Computed values

crystal  symmetry  system  functional  average volume per atom [Å^3/atom]  measured
Al1 B5 N3 P3  Amm2  -  PBE+D3(BJ)  12.5  -
Nb1 O4 Y1  P-4m2  at 6 GPa  GGA-PBEsol  10.9  Nb1 O4 Y1 (C2/c) at ambient pressure: volume 12.22 Å³/atom (diffraction)
TiSi2O6  C222  C222 order with 33% unlike pairs  LDA  15.3  -
Ba2 O6 Pb1 Ti1  P4/mmm  -  SevenNet-0 (machine-learned potential)  14.8  -
B4 Re1 Th1  Cmmm  +2% biaxial strain in the (001) plane  MACE-MPA-0 (machine-learned potential)  11.5  -
C5 Mo2 Ta1 W2  P3m1  P3m1 order with 17% unlike pairs  PET-OMat-S (machine-learned potential)  10.7  -
Co7 Cu3  Amm2  +2% uniaxial strain along [010]  PET-OMat-S (machine-learned potential)  11.2  -
RbBa4Sb3O  I4/mcm  -1% biaxial strain in the (001) plane  SevenNet-0 (machine-learned potential)  37.9  -